First-principles data

HSE06 run on TiNb2Ga2, (100)-cut slab, film thickness ~14 Å, plane indexed on the ordered lattice, In replacing the outermost Ga atoms finished: magnetic moment = 0.2 μB per atom
PBEsol run on Y3Ni2CuAl3 (10-10) [P-62m], 18.1 Å thick layer finished: density of states within about 0.2 eV of the Fermi level = 0.742 states/eV per atom
r2SCAN+SOC run on CaCu4In [F-43m], neutral missing calcium atom (VCa), supercell size: 24 atoms finished: density of states within about 0.4 eV of the Fermi level = 0.463 states/eV per atom
PBEsol run on BaPt4Si4 [I4/m] finished: bulk modulus = 137 GPa
HSE06 run on TlI3 (thallium(I) triiodide) [Pnma], (010) surface plane, 15.5 Å thick layer finished: electron affinity = 4.1 eV
r2SCAN+SOC run on Sc3VRu4 [P4/mmm], niobium-for-scandium substitution (Nb_Sc) (14-fold site), 1 in every 12 substituted finished: density of states within about 0.4 eV of the Fermi level = 0.475 states/eV per atom
AM05 run on La2Pd3CuAl4 [P-4m2], nickel-for-palladium substitution (NiPd) (4-fold site), 1 in every 12 substituted (remark: doubtful: it includes the strain energy of another functional's geometry) finished: substitution energy = 0.8 eV
PBEsol run on Li3CeBi2 [P-3m1] finished: lattice constant a = 4.653 Å, lattice constant c = 7.367 Å, density = 6.960 g/cm³, mean distance to the nearest neighbour = 2.884 Å, shortest distance between two atoms = 2.785 Å; vs expt.: a = 4.679, c = 7.478 Å (single crystal, single-crystal X-ray diffraction)